C3Tc2Ti2 in C2/m / r2SCAN / shear modulus 120 GPa / Young's modulus 303 GPa
ClHHgSZr in P3m1 / r2SCAN+rVV10 / volume 19.9 Å³ per atom
Cu3KO6Sn2 in C2/m / r2SCAN / density 5.50 g/cm³ / energy above competing phases 76 meV/atom / cohesive energy 4.30 eV/atom
GeAs in P-3m1 / HSE06 / calculated band gap 0.24 eV; vs measured: GeAs (monoclinic layered, C2/m): band gap 0.8 eV (single crystal, 77 K, scanning tunnelling spectroscopy)
Cu2MgS4Ti in P-42m / r2SCAN / formation energy -1.06 eV per atom
Ag3Ti4 in I4/mmm / r2SCAN / root-mean-square Fermi velocity 4.63 10⁵ m/s / plasma frequency along a 4.03 eV / plasma frequency along b 4.03 eV / plasma frequency along c 4.15 eV
SiTe in R3m / r2SCAN+rVV10 / density 5.22 g/cm³ / energy above competing phases 316 meV/atom / cohesive energy 3.43 eV/atom
AlTaZn2 in P4/mmm / r2SCAN / density 9.44 g/cm³ / energy above competing phases 43 meV/atom / cohesive energy 3.82 eV/atom / states at Fermi level 0.20 per eV per atom